Calculated properties

Sr2Rh2GeSi (space group P4mm), -3% biaxial strain in the (001) plane by vdW-DF3-opt1 → density of states within about 0.2 eV of the Fermi level 0.521 states/eV per atom, mean in-plane stress, positive in tension -4.043 GPa
Cl6 In2 Rb1 Ti1 (space group R3), -0.75% biaxial strain in the (0001) plane by AM05 → net magnetic moment 0.10 μB per atom
C24H12 (space group P21/c), at 2 GPa by rev-vdW-DF2 → theoretical smallest direct gap 2.353 eV [measured: C24H12 (P21/c): optical gap 2.8 eV (film, 100 nm, electron energy-loss spectroscopy)]
CaCdPH (space group P63mc) by r2SCAN → theoretical smallest direct gap 1.946 eV
Co3 Cu1 Pt3 (space group Cm) by r2SCAN → volume 13.1 Å³ per atom
Hg3CdSe2Te2 (space group R3m) by BEEF-vdW → formation energy -0.17 eV per atom
Ni1 Ru5 (space group Cmmm) by SevenNet-0 (machine-learned potential) (remark: without LO-TO splitting) → highest zone-center phonon frequency 221 cm⁻¹
Co1 Fe1 Ga1 Zr1 (space group F-43m) by PET-OMat-S (machine-learned potential) → shear modulus (Hill average) 91.25 GPa, Young's modulus (Hill average) 230.2 GPa, elastic constant C11 284.1 GPa, elastic constant C12 98.99 GPa, elastic constant C44 90.38 GPa, Poisson's ratio (Hill average) 0.261